Computed values

Compound; Symmetry; System; Functional; Result; experimental value
orthorhombic hafnium copper oxide Hf3CuO; Cmcm; -; r2SCAN; bulk elastic modulus 170 GPa; -
monoclinic V8B8H; Pm; no spin; r2SCAN; volume 8.6 Å³ per atom; -
NaLiHfGeO5; P21; -; r2SCAN+rVV10; net magnetic moment μ 0.00 μB/atom; -
SnS2; Fd-3m; -; HSE06; computed energy gap 2.02 eV; SnS2 (2H polytype, hexagonal layered, P-3m1): band gap 2.25 eV (single crystal, 300 K, FTIR optical absorption)